Task: estimate the WC result for Ti4AlC2S (space group #187).
Answer: average DOS within approximately ±0.2 eV of the Fermi level 0.294 states/eV per atom

Q: What does GGA-PBEsol give for Mg5Zr3 (space group #139) ((001) plane strained biaxially by -3%)?
A: The average DOS within approximately ±0.2 eV of the Fermi level is 0.887 states/eV per atom, the strain energy is 9.344 meV atom⁻¹ and the mean biaxial stress (tension positive) is -2.644 GPa.

Q: What does OFR2 give for UFeS3 (space group #63) (uniaxial strain ∥ [001]: +0.8%)?
A: The average DOS within approximately ±0.2 eV of the Fermi level is 0.673 states/eV per atom, the spin polarization near the Fermi level is 97.46 % and the largest local magnetic moment (spin contribution) is 1.902 Bohr magnetons.

Q: What does mBEEF give for Mg6CdAl (space group P4/mmm) (on the lattice of Mg6InAl)?
A: The average DOS within approximately ±0.2 eV of the Fermi level is 0.384 states/eV per atom.

Task: estimate the r²SCAN result for Co3Fe2Pt (space group #156).
Answer: average DOS within approximately ±0.2 eV of the Fermi level 0.787 states/eV per atom, spin polarization near the Fermi level -63.53 % and largest local magnetic moment (spin contribution) 3.069 Bohr magnetons

Q: What does r²SCAN give for In2HfC (space group P63/mmc)?
A: The average DOS within approximately ±0.2 eV of the Fermi level is 0.799 states/eV per atom, the Voigt–Reuss–Hill shear modulus is 37.21 GPa, the Hill-averaged Young's modulus is 99.59 GPa, the elastic stiffness coefficient c11 is 155.3 GPa, the elastic stiffness coefficient c12 is 74.26 GPa and the elastic stiffness coefficient c13 is 70.18 GPa.

Task: estimate the optB86b-vdW result for Ba2VO4 (space group #139).
Answer: average DOS within approximately ±0.2 eV of the Fermi level 0.400 states/eV per atom, spin polarization near the Fermi level 82.66 % and largest local magnetic moment (spin contribution) 0.710 Bohr magnetons

Q: What does WC give for Nb2Ru5Al (space group #47)?
A: The average DOS within approximately ±0.2 eV of the Fermi level is 0.890 states/eV per atom.

Task: estimate the OFR2 result for Ta8Pb (space group #139).
Answer: average DOS within approximately ±0.2 eV of the Fermi level 1.003 states/eV per atom

Q: What does PBEsol+SOC give for Ni2CoAl3 (space group P4/mmm)?
A: The average DOS within approximately ±0.2 eV of the Fermi level is 0.499 states/eV per atom.

Q: What does PBEsol+SOC give for D019 Fe3Ga (space group #194) (up-up-down magnetic order)?
A: The average DOS within approximately ±0.2 eV of the Fermi level is 1.385 states/eV per atom, the largest local magnetic moment (spin contribution) is 2.063 Bohr magnetons, the maximum magnitude of the site-projected orbital moment is 0.071 Bohr magnetons and the energy referenced to the calculation started from parallel spins is 197.5 meV per Fe atom.
In experiments on Fe3Ga (Fm-3m), the ordered moment is 1.7 μB (for Fe).

Q: What does HSE06 give for BaYCo4P4 (space group #123) (at 3 GPa)?
A: The average DOS within approximately ±0.2 eV of the Fermi level is 0.275 states/eV per atom, the Voigt–Reuss–Hill shear modulus is 97.68 GPa, the Hill-averaged Young's modulus is 237.5 GPa, the elastic stiffness coefficient c11 is 294.7 GPa, the elastic stiffness coefficient c12 is 81.29 GPa and the elastic stiffness coefficient c13 is 84.29 GPa.

Q: What does GGA-PBEsol give for CrRh3 (space group #221) (uniaxial strain ∥ [111]: +2.4%)?
A: The average DOS within approximately ±0.2 eV of the Fermi level is 0.939 states/eV per atom, the mean Fermi velocity ⟨vF⟩ is 4.809 10⁵ m/s, the spin polarization near the Fermi level is 38.52 %, the largest local magnetic moment (spin contribution) is 1.737 Bohr magnetons, the strain energy is 11.52 meV atom⁻¹ and the uniaxial normal stress (compression negative) is 11.70 GPa.

Task: estimate the LDA result for HfHgGa2 (space group #123).
Answer: average DOS within approximately ±0.2 eV of the Fermi level 0.330 states/eV per atom and mean Fermi velocity ⟨vF⟩ 7.494 10⁵ m/s

Task: estimate the HSEsol result for Ca2MgAg4In3 (space group #115).
Answer: average DOS within approximately ±0.2 eV of the Fermi level 0.460 states/eV per atom

Task: estimate the HSE06 result for Mo3IrN (space group Pm-3m).
Answer: average DOS within approximately ±0.2 eV of the Fermi level 0.638 states/eV per atom